DFT results

1. Cu4Zn2Sn2SeS7 (space group Pm): r2SCAN calculated bandgap 0.33 eV
2. Mg₂N₃P (space group Cmc2₁, no. 36), +1% biaxial strain in the (100) plane: DD-RSH-CAM calculated lowest direct bandgap 6.845 eV
3. Cd2SeO (space group Cm): PBEsol average DOS within approximately ±0.4 eV of the Fermi level 0.136 states/eV per atom
4. ordered In₀.₆Al₀.₄As (space group I4̄m2, no. 119): mBEEF (remark: doubtful: it includes the strain energy of another functional's geometry) formation energy -0.45 eV per atom
5. ordered RbLiTe₀.₅Se₀.₅ (space group Imma, no. 74), +1% uniaxial strain along [001]: HSE06 calculated lowest direct bandgap 3.064 eV, total energy per atom referenced to zero strain 0.197 meV per atom, applied uniaxial stress (σ > 0 for tension) 0.209 GPa
6. titanium mononitride: PET-OMat-S (machine-learned potential) mean atomic volume 9.6 Å^3/atom; vs measured: volume 9.51 Å³/atom (diffraction)
7. ordered Cs₀.₅Rb₀.₅Te (space group Pmc2₁, no. 26), +2% biaxial strain in the (001) plane, other dimensions held: PET-OMat-S+D3(BJ) (machine-learned potential) (remark: without LO-TO splitting) top zone-centre optical mode 158 cm⁻¹
8. AuCa₂P (space group Fm3̄m, no. 225): PET-OMat-S (machine-learned potential) (remark: without LO-TO splitting) top zone-centre optical mode 187 cm⁻¹